Computed values

| crystal | space group | lab value | functional | remark | result |
|---|---|---|---|---|---|
| olivine LiFePO4 | - | ordered moment = 3.93 μB (olivine, single crystal, for Fe, 10 K, single-crystal neutron diffraction), saturation moment per atom = 0.6286 μB (orthorhombic olivine, single crystal, in a saturating field, 5 K, pulsed-field magnetization) | r2SCAN+U | - | maximum local moment m_max 3.46 μB; μ_0M_s 0.00 T; energy of the lowest non-ferromagnetic order relative to the ferromagnetic state -13 meV per magnetic atom |
| trigonal Mg3As2 | - | - | PBEsol's harmonic phonons | - | band-gap ZPR (fixed lattice) -47 meV; band gap renormalization at 300 K (fixed lattice) -62 meV |
| Mn1 Na6 Te4 | P63mc | - | DFT-r2SCAN | - | crystal density 3.47 g/cc; E_hull (compound itself excluded from the hull) 7 meV atom⁻¹; cohesion energy 2.75 eV per atom |
| elpasolite Cs2AgBiCl6 | - | volume = 31.43 Å³/atom (293 K, diffraction) | DFT-r2SCAN | - | V/N 31.6 A^3/atom |
| Ca1 Sn1 Sr1 | P-62m | - | DFT-HSE06 | - | computed minimum vertical gap between the valence and conduction bands 0.31 eV |
| Al1 B1 O3 | P6322 | - | DFT-r2SCAN | - | net spin moment 0.00 Bohr magnetons per atom |
| Cs2Hg3S4 | Ibam | volume = 29.19 Å³/atom (293 K, diffraction) | DFT-PBE | - | V/N 31.4 A^3/atom |
| O4 P1 V1 | P3121 | - | r2SCAN+U | - | E_form -2.46 eV per atom |
| Au1 P1 Si1 | R3m | - | r2SCAN+rVV10 | - | V/N 20.0 A^3/atom |
| MnSe | Pa-3 | - | DFT-r2SCAN | - | maximum local moment m_max 4.24 μB; μ_0M_s 0.00 T; energy of the lowest non-ferromagnetic order relative to the ferromagnetic state -129 meV per magnetic atom |
| Cu1 F6 Mn2 | P2 | - | r2SCAN+U | - | crystal density 4.31 g/cc; E_hull (compound itself excluded from the hull) 41 meV atom⁻¹ |
| β-Cu2As2O7 | - | - | vdW-DF3-opt2 | the crystal is unstable | reaction energy for O2 evolution 1.91 eV per molecule |